First-principles data

MgPb3SnTe5 [R-3m], 14% unlike-species pairs, R3m ordering by MACE-MPA-0 (machine-learned potential) => V/N 33.2 Å³/atom
GaSb2Se [R3m], +1.8% [0001]/[11-20] shear strain by HSE06+D3(BJ) => density of states N(E) averaged over approximately EF ± 0.2 eV 0.315 states/eV per atom, Fermi-surface average of vF 6.415 10⁵ m/s
InNbO4 [Cc] by DFT (PBEsol) => ΔE relative to the P2/c configuration 58.74 meV/atom
C4Te6 [P2_1/c], P = 8 GPa by DFT-LDA => V/N 19.7 Å³/atom
AgTe2Y [C2/m] by hybrid DFT (HSE06) => theoretical band gap 1.63 eV
Ga3In2P5 [Cm], -1.2% uniaxial strain parallel to [010] by hybrid DFT (HSE06) (remark: doubtful: the k-mesh, or the interpolation on it, may be too coarse) => theoretical band gap 2.02 eV; vs lab value: Ga0.6In0.4P (alloy, F-43m): band gap = 1.85 eV (approximate; 30-35 nm film made by In ion implantation of GaP(111) and annealing)
Co4P4SSe3 [R3], +3% equibiaxial strain in (11-20) by DFT (r2SCAN) => elastic strain energy 25.01 meV/atom, average in-plane normal stress (+ tensile, − compressive) 9.001 GPa
C24H20O4 [P2_1/c], P = 2 GPa by r²SCAN+D3(BJ) => V/N 8.1 Å³/atom; vs lab value: C24H20O4 (P21/c) at ambient pressure: volume = 9.59 Å³/atom (270 K, diffraction)
Cs2Cu2ZrTe4 [C222], -2.25% biaxial strain in the (001) plane, other dimensions held by DFT (r2SCAN) => elastic strain energy 7.015 meV/atom, average in-plane normal stress (+ tensile, − compressive) -1.470 GPa
Pt5Re3 [Cmmm] by DFT (r2SCAN) => V/N 14.9 Å³/atom
Hf2InOs [P4/mmm] by SG4 (remark: doubtful) => density of states N(E) averaged over approximately EF ± 0.2 eV 0.651 states/eV per atom, Fermi-surface average of vF 3.066 10⁵ m/s
Au2In3P5 [P4/mmm] by DFT (r2SCAN) => V/N 21.0 Å³/atom